Calculated properties

In$_2$GaP$_2$As(010) surface [Imm2], 6.2 Å thick film
functional: PBE+D3(BJ)
calculated smallest direct gap: 0.847 eV

Hf2N2O [C2/c]
functional: DFT (PBEsol)
calculated smallest direct gap: 2.074 eV

cubic diamond (C), (111) surface, d$_{slab}$ = 16.5 Å, hydrogen termination
functional: DFT (PBE)
calculated smallest direct gap: 2.623 eV
measured: bulk C (diamond, Fd-3m): smallest direct gap = 7.3 eV (298 K)

2H-SnS$_2$ [P$\bar{3}$m1], two-dimensional crystal, 2L
functional: PBE0@PBE
calculated smallest direct gap: 3.112 eV
measured: bulk SnS2 (CdI2 type (C6), P-3m1): smallest direct gap = 2.88 eV (direct transition, optical absorption)

InAlN$_2$(11$\bar{2}$0) surface [R3m], 10.0 Å thick film
functional: DFT (PBE)
calculated smallest direct gap: 0.972 eV
measured: Al0.5In0.5N (alloy, wurtzite, P63mc): optical gap = 2.56 eV (film, sputtered on sapphire, degenerate n-type 10^20-10^21 cm-3, Burstein-Moss shifted)

orthorhombic PbO, two-dimensional crystal, 3L
functional: PBE0@PBE
calculated smallest direct gap: 4.208 eV
measured: bulk PbO (P4/nmm): smallest direct gap = 2.84 eV (300 K, optical absorption)

Sc$_2$O$_3$(11$\bar{2}$0) surface [P$\bar{3}$m1], 10.1 Å thick film
functional: hybrid DFT (HSE06)
calculated smallest direct gap: 4.384 eV
measured: bulk Sc2O3 (cubic, Ia-3): band gap = 6.0 eV

Sb$_2$Ge$_3$O$_9$ [P6$_3$/m], two-dimensional crystal, 1-layer
functional: rev-vdW-DF2
calculated smallest direct gap: 3.975 eV